Calculated properties

| Compound | Symmetry | Case | Method | Remark | Result | lab value |
|---|---|---|---|---|---|---|
| Ga4AlP2Bi3 | R3m | - | PBEsol | - | enthalpy of formation 0.0 eV per atom | - |
| Ag2CoSn | #194 | - | HSE06 | doubtful: the run may have ended in a false, metastable or unconverged electronic or spin state | density of states within about 0.2 eV of the Fermi energy 0.279 states/eV per atom; spin polarization around the Fermi energy -10.84 %; largest local spin magnetic moment μ_spin 1.968 Bohr magnetons | - |
| LaB2C2 | #127 | - | MACE-MPA-0 (machine-learned potential) | - | V/N 11 Å³ per atom | volume = 11.55 Å³/atom (diffraction) |
| NbIrCo2 | #123 | +0.8% equibiaxial strain in (110) | N12 | - | V/N 13 Å³ per atom | - |
| YPt5Te | #123 | - | r²SCAN | - | density of states within about 0.2 eV of the Fermi energy 0.423 states/eV per atom | - |
| Na2ThAu2Te4 | #12 | - | PBEsol | doubtful | static dielectric constant ε_0 17 | - |
| Hf2CoPdGe2 | #156 | - | MACE-MPA-0 (machine-learned potential) | - | Voigt–Reuss–Hill shear modulus 60.66 GPa; Young's modulus (Voigt–Reuss–Hill average) 159.0 GPa; stiffness matrix element C11 246.1 GPa; stiffness matrix element C12 139.0 GPa; stiffness matrix element C13 92.78 GPa; stiffness matrix element C33 166.1 GPa | - |
| Sr4GeS5 | #79 | under 2 GPa pressure | r²SCAN | without LO-TO splitting | highest-frequency Γ mode without LO–TO splitting 271 cm-1 | - |
| MoIrPt8 | #83 | - | HSE06 | - | density of states within about 0.4 eV of the Fermi energy 0.643 states/eV per atom; E_mix (ref. IrPt4 and MoPt4, both I4/m) -41.09 meV atom⁻¹ | - |
| Pb2GeSi5 | P3m1 | on the lattice of Sn2GeSi5 | PBEsol | - | theoretical energy gap 0.0 eV | - |
| Y2Ir6B | #225 | - | PBEsol | - | enthalpy of formation -0.6 eV per atom | - |
| Na2BaO2 | #164 | - | BEEF-vdW | - | bulk modulus B_0 55 GPa | - |